First-principles data

vdW-DF-C09 predicts that Ge3C in P3m1 has a DOS near EF (about ±0.2 eV) of 0.187 states/eV per atom, a Fermi-surface average of vF of 4.363 10⁵ m/s, a Voigt–Reuss–Hill shear modulus of 47.96 GPa, an E_VRH of 121.2 GPa, an elastic stiffness constant C11 of 135.6 GPa and an elastic stiffness constant C12 of 59.02 GPa.
RPBE predicts that 2H-Au (hcp (A3) input geometry) has a DOS near EF (about ±0.2 eV) of 0.293 states/eV per atom and a Fermi-surface average of vF of 13.54 10⁵ m/s.
GGA-PBE gives H2TaNbS6 in R3 a DOS near EF (about ±0.2 eV) of 0.238 states/eV per atom.
GGA-PBEsol gives Sn2AgAu5 in Amm2 (P = 5 GPa) a DOS near EF (about ±0.2 eV) of 0.330 states/eV per atom.
DFT-LDA predicts that MnCaSi in P4/nmm (+1.5% axial strain along [001] at fixed cross-section) has a DOS near EF (about ±0.2 eV) of 0.749 states/eV per atom, a spin polarization around the Fermi energy of -5.73 % and a largest atomic spin magnetic moment of 1.895 Bohr magnetons. In the lab, unstrained MnCaSi (P4/nmm) shows an ordered moment of 3.27 μB (powder, for Mn, neutron diffraction).
PBE+SOC gives CrW2Ta2Ti in C2/m a DOS near EF (about ±0.2 eV) of 0.479 states/eV per atom.
DFT-LDA predicts that La8S in P-62m has a DOS near EF (about ±0.2 eV) of 1.254 states/eV per atom.
GFN1-xTB (tight binding) predicts that SnGe7 in R3m (-1.5% biaxial strain in the (0001) plane) has a DOS near EF (about ±0.2 eV) of 0.070 states/eV per atom, a strain energy per atom of 4.406 meV/atom and a half-trace of the in-plane stress tensor (compression negative) of -1.785 GPa.
AM05+U gives GaCdCuO3 in P3m1 (P = 4 GPa) a DOS near EF (about ±0.2 eV) of 0.312 states/eV per atom.
GGA-PBEsol predicts that WNbTa2C4 in P-6m2 ((0001)-plane biaxial strain: -2%) has a DOS near EF (about ±0.2 eV) of 0.623 states/eV per atom, a strain energy per atom of 20.45 meV/atom and a half-trace of the in-plane stress tensor (compression negative) of -15.10 GPa.
LAK gives Sn2LaBaO6 in R32 (P = 12 GPa) a DOS near EF (about ±0.2 eV) of 0.105 states/eV per atom.
DFT-LDA gives CsCl-type RuAl a DOS near EF (about ±0.2 eV) of 0.768 states/eV per atom and a Fermi-surface average of vF of 5.712 10⁵ m/s.